DFT results

Cd<sub>3</sub>Au<sub>2</sub> (#166); HSE06; calculated band gap E<sub>g</sub> 0.00 eV
9R-RuBaO<sub>3</sub> (#166), under uniaxial strain of -0.8% in the [0001] direction; PET-MAD-S 1.6 (machine-learned potential); average volume per atom 13.7 Å3/atom [lab value: unstrained RuBaO3 (R-3m): volume 13.78 Å³/atom (diffraction)]
ZnNiPtHf (#216); MS-B86bl; density of states within about 0.2 eV of the Fermi energy 0.549 states/eV per atom; mean carrier speed at the Fermi energy 5.240 10⁵ m/s
Zr<sub>3</sub>Cd<sub>2</sub>O<sub>8</sub> (#12), under uniaxial strain of -1.6% in the [001] direction; r2SCAN; largest O–ligand distance in the first coordination shell 2.369 Å; ⟨ε<sub>⊥</sub>⟩ 0.496 %